Calculated properties

With DFT (r2SCAN), we obtain for Cs2PbF6 (space group Fm-3m) a net magnetic moment of 0.00 μB/atom.
With DFT (r2SCAN), we obtain for TlTaF6 (space group R-3) a static dielectric constant of 12.9.
With rev-vdW-DF2, we obtain for RbAsCl6 (space group R-3) a density of 2.95 g/cm³ and an energy above competing phases of 33 meV/atom.
Calculations on AgI (space group Cm) with DFT (r2SCAN) yield a volume of 32.1 Å³/atom. As measured, AgI (P6mm) has a volume of 34.45 Å³/atom (diffraction).
With hybrid DFT (HSE06), we obtain for AgRhS2 (space group R-3m) a calculated band gap of 1.64 eV.
Calculations on ordered NaIn0.5Al0.5S2 (space group I-4) with r2SCAN+rVV10 yield a density of 2.75 g/cm³, an energy above competing phases of 34 meV/atom and a cohesive energy of 3.85 eV/atom.
Calculations on CsYZnSe3 (space group Cmcm) with hybrid DFT (HSE06) yield a calculated band gap of 3.13 eV. In experiments on CsYZnSe3 (Cmcm), the band gap is 2.41 eV (orthorhombic, single crystal, (010) face).
Calculations on Li3YBi2 (space group P-3m1) with DFT (r2SCAN) yield a net magnetic moment of 0.00 μB/atom.
Calculations on CaHg2B6O12 (space group P-1) with hybrid DFT (HSE06) yield a calculated least direct gap of 4.65 eV, a calculated band gap with spin-orbit coupling of 4.68 eV, a density of 4.38 g/cm³ and an energy above competing phases of 51 meV/atom.
With DFT (r2SCAN), we obtain for SrLaNi3As3O (space group P4/nmm) a density of 6.64 g/cm³, an energy above competing phases of -1 meV/atom, a cohesive energy of 4.77 eV/atom and a states at Fermi level of 0.51 per eV per atom.
With r2SCAN, harmonic, we obtain for LiF a lowest optical phonon at Γ (negative if imaginary) by r2SCAN of 319 cm⁻¹, a highest phonon at Γ without the LO shift by r2SCAN of 319 cm⁻¹, a lowest phonon among the waves that double the cell (negative if imaginary) by r2SCAN of 221 cm⁻¹, a most imaginary phonon (negative, or 0 if there is none) by r2SCAN of 0 cm⁻¹, a top of the phonon spectrum by r2SCAN of 659 cm⁻¹ and a mean phonon frequency by r2SCAN of 336 cm⁻¹. Measurements on it find a highest zone-centre phonon of 305.2 cm⁻¹.
With r2SCAN+rVV10, we obtain for TlCl (space group Cmmm) a formation energy of -1.18 eV/atom. Experiment gives TlCl (Pm-3m) a formation enthalpy of -204.1 kJ/mol (298 K).
Calculations on SrPtGe (space group P-6m2) with DFT (r2SCAN) yield a calculated band gap of 0.00 eV.
With DFT (PBE), we obtain for Ti2AgH2 (space group I4/mmm) a net magnetic moment of 0.00 μB/atom.
Calculations on Pd2Cd5Ga (space group I4/mcm) with DFT (r2SCAN) yield a net magnetic moment of 0.00 μB/atom.
Calculations on KNaMgGeO4 (space group Pc) with DFT (r2SCAN) yield a frequency of the strongest Raman line of 784 cm⁻¹, a scattering efficiency of the strongest Raman line above 50 cm⁻¹ of 27.4 10⁻⁹ per cm and steradian, a scattering efficiency of all the Raman lines above 50 cm⁻¹, longitudinal ones aside of 97.6 10⁻⁹ per cm and steradian, a share of the strongest Raman line in the area of all above 50 cm⁻¹, longitudinal ones aside of 28 % and a highest vibration at Γ, without the longitudinal shift of 801 cm⁻¹.
With hybrid DFT (HSE06), we obtain for Bi2MgTe4 (space group R-3m) a calculated band gap of 1.36 eV.
With r2SCAN+rVV10, we obtain for ScAlTe (space group P4/nmm) a formation energy of -0.72 eV/atom.
With DFT (r2SCAN), we obtain for BaCo2P2 (space group I4/mmm) (remark: the magnetic order is undecided) a largest atomic moment of 0.55 μB, a magnetisation of 0.13 T, a size of the spin polarisation at Fermi level of 41 % and a lead of parallel spins over the best other order of 0.0 meV per magnetic atom.
With hybrid DFT (HSE06), we obtain for LiSrSb (space group Pnma) a calculated band gap of 1.16 eV.
With hybrid DFT (HSE06), we obtain for CsAgO (space group I4/mmm) a calculated band gap of 2.76 eV.
With isotropic Eliashberg theory in PBEsol, we obtain for ordered Hf0.5Zr0.5Tc2 (space group F-43m) a superconducting temperature by isotropic Eliashberg theory of 16.7 K.
Calculations on KIrS2 (space group R-3m) with DFT (r2SCAN) (remark: without LO-TO splitting) yield a highest zone-center phonon frequency of 347 cm-1.
With DFT (r2SCAN), we obtain for Tl2CuIn3S6 (space group R3m) a static dielectric constant of 38.5.
With DFT (r2SCAN), we obtain for SrCo4Si2P10 (space group Pnnm) a volume of 14.1 Å³/atom.
With DFT (r2SCAN), we obtain for K2MgSnTe4 (space group I-42m) a least direct gap in r2SCAN, from whose bands the model starts of 1.35 eV.
With a learned potential, harmonic, on a structure that the potential relaxed and DFT didn't, we obtain for KCu4In4 (space group I4/m) (element: K) a lowest optical phonon at Γ (negative if imaginary) by a learned potential of 47 cm⁻¹, a highest phonon at Γ without the LO shift by a learned potential of 217 cm⁻¹, a lowest phonon among the waves that double the cell (negative if imaginary) by a learned potential of 19 cm⁻¹, a most imaginary phonon (negative, or 0 if there is none) by a learned potential of 0 cm⁻¹, a top of the phonon spectrum by a learned potential of 232 cm⁻¹ and a mean phonon frequency by a learned potential of 113 cm⁻¹.
Calculations on LiPt2Al (space group P4/mmm) with DFT (r2SCAN) yield a net magnetic moment of 0.00 μB/atom.
With r2SCAN+rVV10, we obtain for Hg2MoO4·H2O (space group P1) a density of 6.63 g/cm³, an energy above competing phases of 44 meV/atom and a cohesive energy of 3.90 eV/atom.
With DFT (r2SCAN), we obtain for HfTcBeB (space group Amm2) a density of 10.50 g/cm³, an energy above competing phases of 54 meV/atom, a cohesive energy of 6.30 eV/atom and a states at Fermi level of 0.07 per eV per atom.
With the Bethe-Salpeter equation (on r2SCAN's bands), we obtain for AlPS4 (space group P222) a total oscillator strength of the first bright exciton of 0.32 per nm³, a height of the lowest singlet exciton above the lowest triplet of 318.5 meV, a best-polarised oscillator strength of the first bright exciton of 1.0 per nm³, a binding energy of the lowest singlet exciton by the Bethe-Salpeter equation of 1.203 eV and a height of the first bright exciton above the lowest singlet of 818 meV.
With hybrid DFT (HSE06), we obtain for CaMgMo2O8 (space group P-3m1) a calculated least direct gap of 5.73 eV.